Computed values

layered lithium cobalt dioxide in R-3m by HSE06 -> theoretical band gap 4.25 eV
PdAsSe in P213 by HSE06 -> theoretical band gap 0.00 eV
PdTeSe4 in P-1 by HSE06 -> theoretical band gap 0.18 eV
Li2CuN in P6/mmm by HSE06 -> theoretical band gap 0.62 eV
HgK2O2 in I4/mmm by PBE -> theoretical band gap 2.19 eV
lithium metaborate (LiBO2) in P21/c by HSE06 -> theoretical band gap 7.41 eV; vs measured: optical gap 7.56 eV (vacuum-UV transmission cutoff)
RbBaPdS7 in C2/m by HSE06 -> theoretical band gap 1.64 eV
Th2S3-type dititanium trioxide by PBE -> theoretical band gap 0.13 eV; vs measured: Ti2O3 (R-3c): band gap 0.1 eV
AuKS2 in C2/c by HSEsol -> theoretical band gap 2.42 eV
Lu2ZrO8Se in I-42m by r2SCAN -> theoretical band gap 3.17 eV
CoZrGe in Pnma by r2SCAN -> theoretical band gap 0.00 eV
Bi3O4HCl2 in P1 by G0W0 with spin-orbit coupling -> theoretical band gap 3.89 eV
Bi5Pd5Sc3Lu2 in I-4m2 by HSE06 -> theoretical band gap 0.25 eV
zinc-blende mercury(II) selenide in F-43m by r2SCAN -> theoretical band gap 0.00 eV; vs measured: band gap 0.0 eV (zero-gap material)
RuFeTi2B2 in Pmn21 by PBEsol -> theoretical band gap 0.00 eV
V2BaH6 in Fd-3m by r2SCAN -> theoretical band gap 0.74 eV